DFT results

Co2Pd2Ni in R3m was studied in PET-OMat-S (machine-learned potential), where its C44 equals 61.38 GPa, its Poisson's ratio from the Hill-averaged bulk and shear moduli equals 0.320, its aggregate compressional wave velocity V_P equals 5.303 km/s, its transverse wave speed c_T in a polycrystalline solid equals 2.727 km/s and its Debye temperature from elastic constants equals 388.5 K. Within optPBE-vdW, an In atom occupying a Ga lattice site (In(Ga)) in CGaHfTa in P-3m1, #164 (1 in 8) is found to have a density of states within about 0.4 eV of the Fermi energy of 0.323 states/eV per atom. Nb2WTiO8 in Cmmm was studied in DFT-HSE06 (remark: doubtful: it includes the strain energy of another functional's geometry), where its formation enthalpy equals -2.52 eV per atom. The (10-10) face of Ag3Mg4Rh2 in P-3m1, #164 (7.7 Å film) was studied in DFT-PBEsol, where its theoretical bandgap energy equals 0.00 eV. CoCrP2 in Pmc2_1, #26 was studied in v2-sregTM, where its theoretical bandgap energy equals 0.00 eV. Within DFT-HSE06, a (0001)-oriented film of HfSi2 (about 11 Å thick) is found to have a theoretical bandgap energy of 0.00 eV. In the lab, CuBS2 (I-42d) shows an optical gap of 3.61 eV (at an unstated temperature, by diffuse reflectance, on a powder). Within DFT-PBEsol, Mn substituting for Cu in CuBS2 in I-42d (1 in 8) is found to have a theoretical maximum gap around the Fermi energy of 0.766 eV and a theoretical E_LUMO − E_HOMO of 0.000 eV. The (110) surface of CaHe2ZrF6 in Fm-3m (9.0 Å film) was studied in DFT-r2SCAN, where its surface energy equals 0.62 J m-2. AgCaF3 in R3c, #161 was studied in DFT-r2SCAN, where its theoretical maximum gap around the Fermi energy equals 2.809 eV and its theoretical E_LUMO − E_HOMO equals 2.809 eV. The (001) surface of Co2Ag2Cu in C2/m (16.6 Å film) was studied in DFT-PBEsol, where its theoretical bandgap energy equals 0.00 eV. Within rVV10, a two-dimensional crystal of IrS4Sn in C2/m, #12 (1 layer) is found to have a density of states within about 0.2 eV of the Fermi energy of 0.937 states/eV per atom. Co2IrMn3Si6 in C2/m, #12 was studied in DFT-HSE06, where its atomic volume equals 10.7 Å^3/atom.